Calculated properties

Compound	Symmetry	Case	Method	Remark	Result	experiment
SnPbSc2O6	#146	titanium at the scandium position (site 1 of 2), 1 in 6	r2SCAN	-	net μ_spin per cell 1 Bohr magnetons; largest local magnetic moment (spin contribution) 0.388 Bohr magnetons	-
tantalum disulphide (TaS2)	#166	two-dimensional structure, 4 layers	vdW-DF-cx	-	work function Φ 5.16 eV	TaS2 (P63/mmc): work function = 5.6 eV
MoGeSi	I4mm	-	PBEsol	-	unit-cell parameter a 3.242 Å; c 8.002 Å	-
alpha-mercury diiodide	-	two-dimensional structure, 2 layers	HSE06@PBE	-	EA 4.17 eV	-
iron palladium (FePd)	#194	neutral palladium monovacancy, 36-atom cell	PBEsol	-	average outward displacement of the defect's nearest neighbors -0.049 Å; maximum host-atom displacement Δr_max 0.055 Å	-
VTi3O8	#65	neutral hydrogen interstitial defect, 24-atom cell	r2SCAN	doubtful: the average over energy may be far from the value at the Fermi level itself, and can even change the other way	spin polarisation near the Fermi level 96.58 %	-
(100) Zn3S2Se surface	#44	3.8 Å film	LDA	-	γ_surf 0.51 J m-2	-
(100) RuWO4 surface	#65	6.8 Å film	PBEsol	-	work function Φ 5.68 eV	-
GeSiCSn	R3m	(11-20) surface, 5.6 Å film	PBEsol	-	work function Φ 4.84 eV	-
ordered Ga0.5Al2.5N2As	#156	neutral arsenic monovacancy (site 1 of 2), 36-atom cell	PBE+D3(BJ)	doubtful: the average over energy may be far from the value at the Fermi level itself, and can even change the other way	electronic density of states near the Fermi level (within about 0.4 eV) 0.118 states/eV per atom	-
Ti2Ga	P63/mmc	neutral Ti vacancy (11-fold site), 36-atom cell	PBEsol	-	average outward displacement of the defect's nearest neighbors -0.059 Å; maximum host-atom displacement Δr_max 0.162 Å	-
Mo2S3Se	P-3m1	Sb substituting for Se, 1 in 6	r2SCAN+D3(BJ)	doubtful: the moment doesn't fit the electron count, so bands are partly filled on this k-mesh	net μ_spin per cell 0.873 Bohr magnetons; largest local magnetic moment (spin contribution) 0.125 Bohr magnetons	-
HfO2	P42/nmc	(100) surface, 5.3 Å film	PBEsol	-	VBM depth below vacuum 4.60 eV	-
ordered Ba0.75Sr0.25S	#221	-	PET-OMAD-S (machine-learned potential)	-	ΔH_mix relative to SrS (Fm-3m) and BaS (Fm-3m) 23.70 meV atom⁻¹	-
(11-20) ordered Cd0.5Zn0.5Se0.5Te0.5 surface	#156	4.3 Å film	PBE+D3(BJ)	-	VBM depth below vacuum 5.61 eV	-
tungsten diphosphide (WP2)	#12	neutral phosphorus monovacancy (8-fold site), 36-atom cell	r2SCAN	-	average outward displacement of the defect's nearest neighbors 0.002 Å; maximum host-atom displacement Δr_max 0.144 Å	-